Calculated properties

Calculations on HfNi3Zn4 in I4/mmm with DFT-PBEsol yield a DOS near E$_{F}$ (about ±0.2 eV) of 0.480 states/eV per atom, a G$_{VRH}$ of 48.60 GPa, a VRH Young's modulus of 130.8 GPa, an elastic constant C$_{11}$ of 274.6 GPa, an elastic constant C$_{12}$ of 54.11 GPa and an elastic constant C$_{13}$ of 102.9 GPa.
With TM, we obtain for MgAlIn$_{2}$ in I$\bar{4}$m2, no. 119 (-1.5% biaxial strain in the (001) plane) a DOS near E$_{F}$ (about ±0.2 eV) of 0.393 states/eV per atom, a mean Fermi speed of 12.89 10⁵ m/s and a ⟨σ$_{∥}$⟩ (tension positive) of -1.434 GPa.
Calculations on W3MoC4 in P-6m2 with revTPSS yield a DOS near E$_{F}$ (about ±0.2 eV) of 0.161 states/eV per atom.
Calculations on MgZrAg in P4/nmm with DFT (LDA) yield a DOS near E$_{F}$ (about ±0.2 eV) of 0.406 states/eV per atom.
Calculations on Al3B2P3Sb2 in R3m (on the lattice of Al3B2P3As2) with DFT-HSE06 yield a DOS near E$_{F}$ (about ±0.2 eV) of 0.097 states/eV per atom.
With DFT-r2SCAN, we obtain for YAgSi in P6$_{3}$mc, no. 186 (on the lattice of YAgGe) a DOS near E$_{F}$ (about ±0.2 eV) of 0.127 states/eV per atom, an orientationally averaged unscreened plasma frequency of 1.515 eV, a bare in-plane plasma frequency ω$_{p}$,ab of 1.708 eV, a c-axis Drude plasma frequency of 1.025 eV, a direction-averaged resistivity scaling figure of merit (ρ$_{0λ}$) of 99.04 10⁻¹⁶ Ω m² and a basal-plane ρλ of 80.73 10⁻¹⁶ Ω m².
With AM05, we obtain for YAsTe in P4/nmm, no. 129 (at 1.5 GPa) a DOS near E$_{F}$ (about ±0.2 eV) of 0.339 states/eV per atom.
Calculations on Y$_{2}$CrN in R$\bar{3}$m, no. 166 (+3% biaxial strain in the (0001) plane, other dimensions held) with HSE12s yield a DOS near E$_{F}$ (about ±0.2 eV) of 0.324 states/eV per atom, a DOS spin polarization near E$_{F}$ of 9.87 %, a largest atomic spin magnetic moment of 4.519 Bohr magnetons, an E$_{strained}$ − E$_{unstrained}$ of 22.96 meV atom⁻¹ and a ⟨σ$_{∥}$⟩ (tension positive) of 5.580 GPa.
Measurements on Ir (Fm-3m) find a product of resistivity and mean free path of 3.8 10⁻¹⁶ Ω m² (film, 295 K, by Fuchs' model, Fuchs-Sondheimer fit of resistivity against thickness). Calculations on face-centered cubic Ir (+1.6% biaxial strain in the (111) plane) with DFT (LDA) yield a DOS near E$_{F}$ (about ±0.2 eV) of 0.979 states/eV per atom, a mean Fermi speed of 7.476 10⁵ m/s, an orientationally averaged unscreened plasma frequency of 10.42 eV, a bare in-plane plasma frequency ω$_{p}$,ab of 10.43 eV, a c-axis Drude plasma frequency of 10.39 eV and a direction-averaged resistivity scaling figure of merit (ρ$_{0λ}$) of 3.748 10⁻¹⁶ Ω m².
Calculations on CaIrGaZn in R3m with optB88-vdW yield a DOS near E$_{F}$ (about ±0.2 eV) of 0.591 states/eV per atom and a mean Fermi speed of 4.298 10⁵ m/s.
Calculations on Mo4InC2As in P-6m2 (on the lattice of V4InC2As) with r2SCAN+D3(BJ)-ATM yield a DOS near E$_{F}$ (about ±0.2 eV) of 0.516 states/eV per atom.
Calculations on TaIrNiZn in I-4m2 with DFT (LDA) yield a DOS near E$_{F}$ (about ±0.2 eV) of 0.464 states/eV per atom and a mean Fermi speed of 1.934 10⁵ m/s.
With DFT (LDA), we obtain for Ta3Ag in Pm-3n a DOS near E$_{F}$ (about ±0.2 eV) of 1.379 states/eV per atom.
With BLYP, we obtain for La$_{2}$TaNb$_{3}$Ir$_{4}$ in C222, no. 21 a DOS near E$_{F}$ (about ±0.2 eV) of 0.652 states/eV per atom.
Calculations on Ti$_{3}$Nb$_{2}$Zn in Cmmm, no. 65 (on the lattice of Ti3Mo2Zn) with SG4 yield a DOS near E$_{F}$ (about ±0.2 eV) of 1.258 states/eV per atom.
Calculations on Ba$_{2}$LuWO$_{6}$ in C2/m, no. 12 with DFT-HSE06 yield a DOS near E$_{F}$ (about ±0.2 eV) of 0.259 states/eV per atom.